Computed values

CrMn2Ni (Fm-3m) was studied in DFT-r2SCAN (remark: doubtful; without LO-TO splitting), where its top zone-centre optical mode equals 274 1/cm.
Within DFT-r2SCAN, TiMnIrNi (Pmmm) (remark: not the ground state) is found to have an atomic volume of 13.5 A^3/atom.
Within DFT-HSE06, MgZn3S3Te (P3m1) (with the lattice vectors of CdZn3S3Te) is found to have a computed Eg (direct) of 0.965 eV.
Within optB88-vdW, Cs2Ag2Cd2Te3Se (C2) is found to have an atomic volume of 33.5 A^3/atom.
Ni2PdS4 (Cmmm) (at a pressure of 3 GPa) was studied in DFT (LDA), where its computed Eg equals 0.00 eV.
Within MACE-MPA-0 (machine-learned potential), MgGeSe3 (R-3) (remark: without LO-TO splitting) is found to have a top zone-centre optical mode of 230 1/cm.
Ir6Zn3AlGa2 (Immm) was studied in r2SCAN+SOC, where its formation energy per atom equals -0.46 eV per atom.
Within DFT-r2SCAN, indium monosulfide (Pnnm) (biaxial ε∥ = -0.5%, (100) plane) is found to have a static dielectric constant ε0 of 13.4.
Within DFT-HSE06, NbHfB2 (Amm2) is found to have an atomic volume of 12.1 A^3/atom.
Hf2TaW2N5 (P3m1) was studied in DFT-PBEsol, where its elastic stiffness c33 equals 722.3 GPa, its elastic stiffness c44 equals 165.3 GPa, its Hill-averaged Poisson ratio equals 0.251, its longitudinal wave velocity of the polycrystalline aggregate equals 6.251 km s⁻¹, its speed of sound (shear waves, polycrystal) equals 3.607 km s⁻¹ and its Debye temperature from elastic constants equals 539.8 K.
Within DFT-r2SCAN, Au3AgZn4 (R-3m) (strained +3.38% in shear between [0001] and [11-20]) is found to have a mean distance to the closest neighbouring atom of 2.679 Å, a minimum first-shell coordination distance d_min of Zn of 2.666 Å and a d_max from Zn to its first coordination shell of 3.196 Å.
Within DFT-r2SCAN, GeSi7 (P-43m) (+2.4% uniaxial strain along [111]) is found to have an atomic volume of 20.7 A^3/atom.
Measurements on Sb2Se2Te (R3m) find a volume of 28.79 Å³/atom (diffraction). Sb2Se2Te (R3m) was studied in rev-vdW-DF2, where its atomic volume equals 28.9 A^3/atom.
Within Tersoff (force field), Si5C (P3m1) (biaxial ε∥ = +0.8%, (0001) plane) is found to have a wavenumber of the lowest-lying optical phonon at the Brillouin zone centre (negative if imaginary) of 130.8 1/cm.
Within DFT-HSE06, Ca4AsSeSCl (I-4m2) (+1% uniaxial strain along [100], other dimensions held) is found to have a computed Eg of 2.27 eV.
Nb8AsP7 (Cmm2) (at a pressure of 6 GPa) was studied in DFT-r2SCAN, where its atomic volume equals 15.7 A^3/atom.
Within DFT (LDA), La2Ru4SiGe3N2 (Amm2) is found to have a N(E) within ~0.4 eV of EF of 0.490 states/eV per atom.
Na2AgSn (F-43m) was studied in DFT-PBEsol, where its elastic stiffness c44 equals 23.80 GPa, its Hill-averaged Poisson ratio equals 0.307, its longitudinal wave velocity of the polycrystalline aggregate equals 3.339 km s⁻¹, its speed of sound (shear waves, polycrystal) equals 1.762 km s⁻¹ and its Debye temperature from elastic constants equals 210.2 K.
Au2Ga2Se3Te (C2) was studied in DFT-PBEsol (remark: without LO-TO splitting), where its top zone-centre optical mode equals 236 1/cm.
SnPt2S4Se2 (P3m1) (uniaxial strain ε = +3% along [1-100]) was studied in r2SCAN+D3(BJ), where its atomic volume equals 21.0 A^3/atom.
TiZrSn2P2 (P4mm) was studied in PET-MAD-S 1.6 (machine-learned potential), where its formation energy per atom equals -0.47 eV per atom.
Within DFT-r2SCAN, In5As3S2O (Pmm2) is found to have a mass density of 4.730 g/cm^3, a mean distance to the closest neighbouring atom of 2.398 Å, an a-axis lattice constant of 4.208 Å, a lattice parameter b of 12.16 Å, a cell length c of 6.029 Å and an average nearest-neighbor distance around S (CN = 2) of 2.526 Å.
Ga3PAs2 (I-4m2) was studied in DFT-PBEsol, where its wavenumber of the lowest-lying optical phonon at the Brillouin zone centre (negative if imaginary) equals 71.88 1/cm, its κl,avg (300 K) equals 30.77 W/m·K, its κph(300 K) perpendicular to the c axis equals 33.54 W/m·K and its direction-averaged lattice contribution to the thermal conductivity at 300 K with every element isotopically pure equals 31.35 W/m·K.
FePdCu2 (P4mm) (+2% uniaxial strain along [100], other dimensions held) was studied in DFT-PBEsol (remark: without LO-TO splitting), where its top zone-centre optical mode equals 256 1/cm.